DFT results

rhombohedral Bi8Mo7Se14S12 [R3] | r2SCAN+rVV10 | energy of the cheapest swap of two unlike atoms: 7.11 eV
rhombohedral K8H3O [R-3m] | r2SCAN+rVV10 | volume: 35.1 Å³ per atom
Rb2NaAsCl6 [Fm-3m] | r2SCAN+rVV10 | energy of formation: -1.72 eV per atom
theta-CuAl2 | DFT (PBEsol) | net moment: 0.00 μB per atom
orthorhombic V3WO8 [Cmmm] | DFT (r2SCAN) | density: 6.26 g/cm³ | energy above competing phases: -10 meV/atom | cohesive energy: 6.30 eV/atom | states at Fermi level: 0.08 per eV per atom
hexagonal CaRh3Zn2(20-21) surface [P6/mmm] | DFT (PBEsol) | work function: 4.13 eV
monoclinic Ni3Pt8Cu [C2/m] | DFT (r2SCAN) | net moment: 0.43 μB per atom
cubic Li3Bi [Pm-3m], H_i defect | the study of a defect (r2SCAN, against HSE06's band edges, with one trapped carrier's self-interaction removed) | defect's formation energy in mid-gap, under the growth that favours it: 1.42 eV
Pb5ZrTi4O15 [Cmm2] | DFT (r2SCAN) | bulk modulus: 84 GPa
tetragonal AgIn3As2Te2 [P-4m2] | r2SCAN+rVV10 | density: 5.80 g/cm³ | energy above competing phases: 10 meV/atom | cohesive energy: 3.11 eV/atom | states at Fermi level: 0.00 per eV per atom
orthorhombic KRh2GeAs [Cmcm] | DFT (r2SCAN) | net moment: 0.00 μB per atom
orthorhombic Cs3Pt6Sn2Ge4(001) surface [Fmmm] | DFT (r2SCAN) | work function: 1.16 eV
monoclinic TcGa31Sn7Sb16AsTe8 [Cm] | r2SCAN+rVV10 | energy of formation: -0.15 eV per atom
NiAs-type RhTe(11-20) surface | DFT (r2SCAN) | work function: 4.61 eV
triclinic Mg3Zn16AlO(OH)20F19 [P1] | DFT (r2SCAN) | bulk modulus: 108 GPa
orthorhombic Ir3Ge2 [Cmcm] | DFT (r2SCAN) | volume: 14.9 Å³ per atom
hexagonal ScHfRe3Al [P63mc] | DFT (PBEsol) | density: 13.45 g/cm³ | energy above competing phases: -7 meV/atom | states at Fermi level: 0.46 per eV per atom
monoclinic PbWO4 [P21/m] | hybrid DFT (HSE06) | calculated least direct gap: 5.12 eV | calculated band gap with spin-orbit coupling: 4.65 eV | density: 5.80 g/cm³ | energy above competing phases: 30 meV/atom [experiment: PbWO4 (I41/a): optical gap 3.8 eV (Urbach fit of room-temperature absorption edge), optical gap 4.2 eV (room-temperature reflectance maximum); PbWO4 (scheelite, I41/a): density 8.3 g/cm³ (single crystal)]
Re2Al2GeSi [P4mm], interstitial H | DFT (r2SCAN) (remark: in a cell of 24 atoms, may include the filling of a band) | binding energy of one added H atom: -1.40 eV
Pd2Sn3 [P63/mmc] | DFT (r2SCAN) | net moment: 0.00 μB per atom
trigonal Ag5F(0001) surface [P-3m1] | the study of adsorption in HSE06+D4 (starting from r2SCAN's structures) | adsorption energy of CO by HSE06+D4: -0.67 eV
CsTi2As2O [P4/mmm] | DFT (r2SCAN) (remark: the magnetic order is undecided) | net moment: 0.08 μB per atom
orthorhombic YPbGe2 [Cmcm] | DFT (LDA) | density: 8.22 g/cm³ | energy above competing phases: 121 meV/atom | states at Fermi level: 0.44 per eV per atom
orthorhombic SnNbO3F [Pna21], start: r²SCAN | G₀W₀@r2SCAN | least direct gap by G0W0 from r2SCAN: 4.06 eV | excess of the least direct gap over the band gap by G0W0 from r2SCAN: 0.07 eV